DFT results

r2SCAN+D4 predicts that triclinic C2NS4 (P1, No. 1) (treated as non-magnetic) has a heat of formation of 0.37 eV/atom.
r²SCAN gives monoclinic NaCrHfTe4 (Cm, No. 8) a heat of formation of -0.84 eV/atom.
r2SCAN+U+rVV10 gives tetragonal Ba2CoO3I (P4/nmm, No. 129) a heat of formation of -2.11 eV/atom.
r2SCAN+rVV10 predicts that orthorhombic NaTiVO5 (Pmn21, No. 31) has a heat of formation of -2.78 eV/atom.
r2SCAN+rVV10 predicts that Rb2MnCr2Te5 (P3m1) has a heat of formation of -0.73 eV/atom.
r²SCAN gives cubic Ti3VN4 (Pm-3m, No. 221) a heat of formation of -1.79 eV/atom.
r2SCAN+U predicts that monoclinic LiMnO2 (Cm, No. 8) has a heat of formation of -2.13 eV/atom. In the lab, LiMnO2 (Pmmn) shows a formation enthalpy of -839.4 kJ/mol (powder, 300 K).
r²SCAN gives monoclinic Na2GeSe3 (C2/m, No. 12) a heat of formation of -0.87 eV/atom.
HSE06 predicts that orthorhombic CrO3 (Ama2, No. 40) has a heat of formation of -1.28 eV/atom. Measurements on CrO3 (orthorhombic, Ama2) find a formation enthalpy of -584 kJ/mol.
r²SCAN gives cubic TiAu2Cd (Fm-3m, No. 225) a heat of formation of -0.33 eV/atom.
r²SCAN gives hexagonal TmMg3TlPb3 (P63/mmc, No. 194) a heat of formation of -0.18 eV/atom.
r2SCAN+U gives LiAgCrF6 (C2/c) a heat of formation of -2.52 eV/atom.